When O₄TaTi [Cmmm] is calculated with GGA-PBEsol, the magnetization M is 0.10 μB/atom. When Fe0.5Ni0.5 (alloy, Fm-3m) is measured, the saturation moment per atom is 1.65 μB (magnetisation). When tetrataenite (FeNi) is calculated with AM05, the magnetization M is 1.58 μB/atom. In the lab, CoMn2Sn (F-43m) shows a saturation moment per atom of 0.745 μB (polycrystal, 5 K, SQUID). When CoMn₂Sn [F4̄3m] is calculated with GGA-PBE, the magnetization M is 1.87 μB/atom. When KNiO₃Rb₂ [P2₁/c] is calculated with PBE+U, the magnetization M is 0.00 μB/atom. We ran r²SCAN on AgF₆FePb [P3̄1c] and found that its magnetization M is 0.00 μB/atom. We ran GGA-PBEsol on Co₂CuNi₂ [R3̄m] (-3% biaxial strain parallel to (0001)) and found that its magnetization M is 0.86 μB/atom. We ran revTPSS on S₄VW [Cmmm] and found that its magnetization M is 0.13 μB/atom. We ran RPBE on Co₄MnP₄W₃ [Pm] (+1.6% biaxial strain parallel to (010)) and found that its magnetization M is 0.33 μB/atom. When Ba₂FeO₆Ta [P4/mmm] is calculated with GGA-PBEsol (remark: not the ground state), the magnetization M is 0.42 μB/atom. We ran HSE on F₈MnNi₃ [P2/m] and found that its magnetization M is 0.25 μB/atom. We ran DFT-LDA on LaGdO2S [P3m1] and found that its magnetization M is 1.40 μB/atom. We ran GGA-PBE on Co₂Ta [Fd3̄m] and found that its magnetization M is 0.11 μB/atom. When As₃Fe₂Mn₃Ru [Amm2] is calculated with GGA-PBE, the magnetization M is 1.41 μB/atom. We ran GGA-PBEsol on Fe6PdNi [P4/mmm] (-3% biaxial strain in the (001) plane) and found that its magnetization M is 2.09 μB/atom. When Fe₃NiZr₂ [P6₃/mmc] is calculated with GGA-PBE, the magnetization M is 0.02 μB/atom. When MoReSe4 [P-6m2] is calculated with DFT-LDA, the magnetization M is 0.00 μB/atom. When Cr₃Se₄ [C2/m] (ferromagnetic configuration) is calculated with HSE, the magnetization M is 1.43 μB/atom. When LaNdO₃ [P3m1] is calculated with PBEsol0, the magnetization M is 0.60 μB/atom. We ran r²SCAN on AsFe₂O₅ [C2/c] and found that its magnetization M is 0.00 μB/atom. When CaMn₄O₈ [R3̄m] is calculated with PW91, the magnetization M is 0.77 μB/atom. We ran GGA-PBEsol on KMnP [P4/nmm] (at a pressure of 8 GPa) (remark: not the ground state) and found that its magnetization M is 0.41 μB/atom. When MnO₃Ti [R3c] (-1.5% biaxial strain parallel to (0001)) is calculated with mBJ, the magnetization M is 0.00 μB/atom. Experimentally, unstrained NiPtF6 (LiSbF6 type, R-3) has a saturation moment per atom of 0.136 μB (4.2 K, magnetization vs 1/H). We ran PBE+U on NiPtF6 [R-3] (+1.5% biaxial strain in the (0001) plane) and found that its magnetization M is 0.25 μB/atom. We ran vdW-DF-C09 on H₄MnNi [Cmmm] and found that its magnetization M is 0.55 μB/atom.